Calculated properties

powellite (CaMoO4) was studied in DFT (PBEsol), where its computed VBM–CBM gap equals 3.38 eV. As measured, it has a band gap of 3.87 eV (powder, optical band gap).

orthorhombic SiO2 (space group Pna21) ((001) in-plane biaxial strain of -1.5%) was studied in SCAN (remark: doubtful), where its directional harmonic mean hole mass ⟨1/m_h*⟩⁻¹ equals 3.810 m₀.

Within DFT-LDA, hexagonal Cu3Te2Se (space group P-6m2) is found to have a computed VBM–CBM gap of 0.00 eV.

Within Stillinger-Weber (force field), cubic Cd4SeS3 (space group P-43m) is found to have a volume per atom of 25.5 Å³/atom.

Within LDA+U, HfVO4 (space group P21) (no spin) (remark: doubtful: it includes the strain energy of another functional's geometry) is found to have an energy relative to the solution obtained from ferromagnetic initial spins of 833.9 meV per V atom.

Within GW (G0W0@PBE), tetragonal WO3 (space group P4/nmm) is found to have a computed VBM–CBM gap of 1.12 eV. Measurements on WO3 (P21/c) find a band gap of 2.7 eV (n-type).

wurtzite AgI was studied in HSE06 hybrid DFT, where its computed VBM–CBM gap equals 1.96 eV. In experiments on it, the band gap is 2.8 eV.

Within RPBE+SOC, tetragonal WPdSi (space group I4mm) is found to have a density of states N(E) averaged over approximately E_F ± 0.2 eV of 0.817 states/eV per atom and a Fermi velocity averaged over the Fermi surface of 3.142 10⁵ m/s.

rhombohedral Co2Ni3Si10 (space group R-3m) (+1.6% biaxial (0001) strain at constant perpendicular cell length) was studied in DFT (PBE), where its density of states N(E) averaged over approximately E_F ± 0.4 eV equals 0.240 states/eV per atom.

Within DFT (PBE), a 2D form of GeNBr is found to have a CBM depth below vacuum of 4.95 eV.

Within MACE-MPA-0 (machine-learned potential), rhombohedral InAl3O6 (space group R-3) is found to have an arithmetic mean of the Voigt and Reuss shear moduli of 101.8 GPa, a Young's modulus E in the Hill approximation of 262.2 GPa, a c11 of 376.8 GPa, a c12 of 154.3 GPa, a c13 of 110.7 GPa and a c33 of 356.1 GPa.

beta-TaNO ((010) in-plane biaxial strain of +1.6%) was studied in PET-OMat-S (machine-learned potential), where its total energy per atom referenced to zero strain equals 7.689 meV/atom and its average in-plane normal stress (+ tensile, − compressive) equals 7.062 GPa.